1. CdFeCoF<sub>6</sub> (#15): r2SCAN meta-GGA net magnetic moment 0.78 μB/atom
2. cubic dicalcium germanide: DFT (PBE) volume 31.2 Å³/atom; vs expt.: Ca2Ge (P63mc): volume 31.39 Å³/atom (diffraction)
3. B<sub>3</sub>P<sub>2</sub>As (#119), -1% uniaxial strain along [100]: r2SCAN meta-GGA hole mass (harmonic mean over directions) 0.250 m_e, energy relative to the unstrained cell 1.521 meV/atom, uniaxial stress, positive in tension -3.857 GPa
4. Cu2Sb-type dimanganese antimonide: r2SCAN meta-GGA net magnetic moment 0.00 μB/atom; vs expt.: saturation moment per atom 0.624 μB (Cu2Sb (C38) type, extrapolated to 0 K, magnetization)
5. Ti<sub>2</sub>NbVN<sub>4</sub> (#160): BLYP (remark: doubtful: it includes the strain energy of another functional's geometry) formation energy -1.47 eV/atom
6. ilmenite (TiFeO<sub>3</sub>), +2% biaxial strain in the (0001) plane: PET-OMat-S (machine-learned potential) energy relative to the unstrained cell 8.643 meV/atom, mean in-plane stress, positive in tension 6.277 GPa
7. ordered Ge<sub>0.75</sub>Si<sub>0.25</sub> (#166), +1.5% biaxial strain in the (0001) plane: DFT (PBE) strain normal to the (0001) plane -0.498 %
8. Li2HOCl (Pnma): LAK mean electron effective mass 0.57 m_e
9. GeMo<sub>3</sub>C<sub>3</sub>Sn (#156): r2SCAN meta-GGA (remark: doubtful: it includes the strain energy of another functional's geometry) formation energy 0.36 eV/atom
10. iron ditelluride (#194): DFT-LDA volume 23.1 Å³/atom; vs expt.: FeTe2 (Pnnm): volume 21.44 Å³/atom (diffraction)
11. Y2CoAl8 (P4/mmm), at 15 GPa: WC density of states within about 0.4 eV of the Fermi level 0.289 states/eV per atom
12. scandium orthotantalate (#36): SevenNet-0 (machine-learned potential) lowest optical phonon at the zone centre (negative if imaginary) 69.37 cm⁻¹
13. WSSe (#164), +2.4% biaxial strain in the (0001) plane: PBE+D3(BJ) volume 19.4 Å³/atom
14. Cu<sub>4</sub>In<sub>3</sub>AlO<sub>8</sub> (#10), at 6 GPa: PET-OMat-S (machine-learned potential) volume 12.6 Å³/atom
15. Hf<sub>2</sub>MoWSi<sub>8</sub> (#21): DFT (PBE) density 7.980 g/cm³, mean distance to the nearest neighbour 2.550 Å, lattice constant a 8.582 Å, lattice constant b 8.660 Å, lattice constant c 4.824 Å, mean distance from the Hf site to its 14 nearest neighbours 2.896 Å
16. nickel monoboride (#63), +1.5% uniaxial strain along [001], other dimensions held: DFT-LDA calculated band gap 0.00 eV; vs expt.: unstrained NiB (Cmcm): band gap 0 eV (metallic, no gap)
17. CsCl-type InRh (#221): DFT (PBEsol) volume 16.2 Å³/atom; vs expt.: volume 16.32 Å³/atom (diffraction)
18. Al4SbPAs2 (Pm), +0.75% uniaxial strain along [001]: DFT (PBEsol) longest distance from As to its first shell of neighbours 2.515 Å
19. RhCo<sub>2</sub> (#12): DFT-LDA net magnetic moment 1.23 μB/atom
20. AlBNAs (#8): r²SCAN+rVV10 volume 13.7 Å³/atom
21. Ta<sub>3</sub>S<sub>4</sub> (#12), -2% uniaxial strain along [100]: DFT (PBE) density of states within about 0.2 eV of the Fermi level 0.442 states/eV per atom, energy relative to the unstrained cell 3.134 meV/atom, uniaxial stress, positive in tension -2.817 GPa
22. Ti<sub>2</sub>Si<sub>3</sub>C<sub>5</sub> (#160): r2SCAN meta-GGA density of states within about 0.2 eV of the Fermi level 0.301 states/eV per atom
23. TaSbO5 (P1), P1 order with 67% unlike pairs: DFT (PBE) (remark: doubtful: it includes the strain energy of another functional's geometry) formation energy -2.04 eV/atom
24. BiSbO4 (Cmmm), -1.6% biaxial strain in the (001) plane: r²SCAN+SOC calculated smallest direct gap 2.098 eV